1. In5GaP5Sb (Pmm2, orthorhombic): PBEsol+D3(BJ) calculated band gap E_g 0.00 eV
2. CuGaSeS (Cc, monoclinic): GGA-PBEsol calculated band gap E_g 0.50 eV; vs expt.: CuGaSeS (I-42d): optical gap 1.92 eV (temperature not clearly stated, probably 77 K, absorption)
3. PdAuAgIn (I-4m2, tetragonal): HISS frequency of the lowest Γ-point optical mode (negative values denote imaginary frequencies) 87.58 cm^-1
4. YPtGe (P63mc, hexagonal): BEEF-vdW DOS near E_F (about ±0.2 eV) 0.534 states/eV per atom
5. B2PSb (I-42d, tetragonal): GGA-PBEsol elastic Debye temperature θ_D 652.8 K
6. Co2SbAsSe2 (P21, monoclinic): GGA-PBEsol bulk modulus B 133 GPa
7. PdSe2 (P21/c, monoclinic), -2% biaxial strain in the (001) plane: rVV10 volume per atom 22.6 Å^3/atom; vs expt.: unstrained PdSe2 (Pbca): volume 21.20 Å³/atom (diffraction)
8. Rb4TeSeS4 (Cm, monoclinic): GGA-PBEsol Hill shear modulus 10.97 GPa, VRH-averaged elastic modulus E 27.32 GPa, polycrystalline Poisson's ratio ν (Hill average) 0.245, longitudinal sound velocity v_l (polycrystalline) 2.956 km/s, aggregate shear-wave velocity V_S 1.717 km/s